When ordered SnS0.5SeTe0.5 in P-3m1, no. 164 is calculated with PBE+D3(BJ), the atomic volume is 25.8 Å³ per atom.

We ran PBE on Mg4AuBi2Sb3 in Pm, no. 6 (under uniaxial strain of +2.4% in the [100] direction) and found that its density of states N(E) averaged over approximately E_F ± 0.2 eV is 0.100 states/eV per atom, its strain energy is 1.497 meV atom⁻¹ and its applied uniaxial stress (σ > 0 for tension) is 0.652 GPa.

When CaCdBr4 in P2/m, no. 10 (under uniaxial strain of -1.5% in the [001] direction) is calculated with PET-OMAD-S+D3(BJ) (machine-learned potential), the strain energy is 0.653 meV atom⁻¹ and the applied uniaxial stress (σ > 0 for tension) is -0.500 GPa.

We ran AM05 on FeNi in Pm-3m, no. 221 and found that its density of states N(E) averaged over approximately E_F ± 0.2 eV is 1.632 states/eV per atom, its average Fermi velocity is 2.550 10⁵ m/s, its spin polarization near E_F is -79.47 % and its largest atomic spin magnetic moment is 2.700 Bohr magnetons. As measured, Fe0.5Ni0.5 (alloy, Fm-3m) has an ordered moment of 2.54 μB (single crystal, for Fe, 300 K, disordered, neutron scattering).

When an ultrathin sheet of Bi2Te2S (isotropic in-plane strain of +2%) is calculated with PBEsol, the calculated energy gap is 0.78 eV.

We ran PBEsol on wurtzite GaP ((10-10) biaxial strain, ε = -1%) and found that its lowest ω_opt(Γ) (< 0 if imaginary) is 71.03 cm⁻¹.

When ZrNbGeSi in R3m, no. 160 is calculated with PBE, the density of states N(E) averaged over approximately E_F ± 0.2 eV is 0.593 states/eV per atom and the average Fermi velocity is 3.552 10⁵ m/s.

We ran PET-OMat-S (machine-learned potential) on FeNi3 in Cmmm, no. 65 and found that its atomic volume is 11.0 Å³ per atom. When FeNi3 (Pm-3m) is measured, the volume is 11.14 Å³/atom (diffraction).

When ordered Sn0.5Ge0.25Si0.25 in P-4m2, no. 115 ((001) biaxial strain, ε = +1%) is calculated with PW91, the calculated energy gap is 0.00 eV.

We ran PET-MAD-S 1.6 (machine-learned potential) on CaCdSn in P-62m, no. 189 (shear strain of +2.25% between the [11-20] and [1-100] directions) and found that its strain energy is 1.110 meV atom⁻¹ and its τ is 0.629 GPa.

We ran PBE on ordered PbZr0.5Ti0.5O3 in Amm2, no. 38 (under uniaxial strain of +2% in the [010] direction) and found that its distance from lead to the furthest atom in its first coordination sphere is 3.054 Å and its mean lateral strain ε_lat is -1.296 %.

We ran PBE on VPdSi in P-62m, no. 189 (remark: not the ground state) and found that its atomic volume is 14.3 Å³ per atom.

When MnCo in Pm-3m, no. 221 ((111) biaxial strain, ε = -3%) is calculated with PBEsol, the atomic volume is 10.7 Å³ per atom.

When Al3Sb2As in I-4m2, no. 119 is calculated with PBE, the lowest ω_opt(Γ) (< 0 if imaginary) is 62.28 cm⁻¹.

When AlN (under uniaxial strain of +2% in the [11-20] direction) is calculated with LDA, the strain energy is 3.979 meV atom⁻¹ and the applied uniaxial stress (σ > 0 for tension) is 6.166 GPa.

When YSc2InN4 in I-4m2, no. 119 is calculated with PBE, the K_0 is 173 GPa.

We ran PBEsol on Ga3P2As in Cm and found that its conduction-band effective mass is 0.16 mₑ.

When WMo3Ru12 in Pmm2 (-2% uniaxial strain along [001]) is calculated with PBEsol, the lattice parameter a is 4.330 Å, the b-axis length is 5.481 Å, the c-axis lattice parameter is 9.226 Å, the mass density is 12.78 g/cm3, the mean nearest-neighbor separation is 2.665 Å and the minimum distance from W to its nearest neighbors is 2.674 Å.

We ran RPBE on Cu3P in P-3m1, no. 164 (remark: doubtful: it includes the strain energy of another functional's geometry) and found that its formation energy per atom is 0.06 eV atom⁻¹. As measured, Cu3P (P63cm) has a formation enthalpy of -32 kcal/mol, or -0.347 eV/atom.

When BaTiO3 in Pm-3m, no. 221 (fixed BaSnO3 cell) is calculated with PBEsol, the VRH Poisson's ratio is 0.192, the polycrystalline longitudinal sound velocity is 6.308 km s⁻¹, the speed of sound (shear waves, polycrystal) is 3.893 km s⁻¹ and the Θ_D (elastic) is 530.3 K. Experimentally, unstrained BaTiO3 (P4mm) has a Poisson's ratio of 0.3 (ceramic, poled, 5.55 g/cm3), a longitudinal speed of sound of 5.5 km/s (sample density 5.6 g/cm3) and a transverse speed of sound of 3160 m/s (298 K, poled ceramic, constant D).

When ordered Sn0.25Si0.25Ge0.5 in P3m1, no. 156 ((0001) biaxial strain, ε = +0.75%) is calculated with PBEsol, the atomic volume is 25.0 Å³ per atom.

We ran optB88-vdW on HfVRe in Imma, no. 74 (under uniaxial strain of +1% in the [100] direction) and found that its density of states N(E) averaged over approximately E_F ± 0.2 eV is 0.530 states/eV per atom.

When GaAl3As4 in Cm is calculated with PBEsol (remark: without LO-TO splitting), the maximum zone-center phonon frequency (no LO-TO splitting) is 359 cm⁻¹.

When ordered Hf0.5Ti0.5IrSi2 in Pm, no. 6 is calculated with PET-MAD-S 1.6 (machine-learned potential), the atomic volume is 14.9 Å³ per atom.

We ran PET-OMat-S (machine-learned potential) on NbMoAl10 in R-3, no. 148 and found that its stiffness matrix element C44 is 98.42 GPa, its VRH Poisson's ratio is 0.197, its polycrystalline longitudinal sound velocity is 7.307 km s⁻¹, its speed of sound (shear waves, polycrystal) is 4.490 km s⁻¹ and its Θ_D (elastic) is 587.4 K.

When ScYAlN3 in P3m1 is calculated with r²SCAN, the K_0 is 143 GPa.

We ran r²SCAN on willemite-II Si3N4 (P = 15 GPa) and found that its atomic volume is 9.1 Å³ per atom. Measurements on Si3N4 (P63/m) at ambient pressure find a volume of 10.40 Å³/atom (295 K, diffraction).

We ran PBE on an ultrathin sheet of ordered W0.5Mo0.5S2 (isotropic in-plane strain of +2%) and found that its IP is 5.69 eV.

When NaMgHBr2 in Pmmm, no. 47 is calculated with PBEsol0, the calculated minimum direct energy gap is 5.711 eV.

We ran RPBE on TaSiC2 in P63mc, no. 186 and found that its density of states N(E) averaged over approximately E_F ± 0.2 eV is 0.344 states/eV per atom.

When Mo2SSe3 in P3m1 (+1.5% biaxial strain in the (0001) plane) is calculated with PBE+D3(BJ) (remark: doubtful), the average ε_∞ is 14.28 and the polarization-averaged long-wavelength refractive index is 3.779.

When an ultrathin sheet of SiPS3 is calculated with optB86b-vdW, the calculated energy gap is 1.50 eV.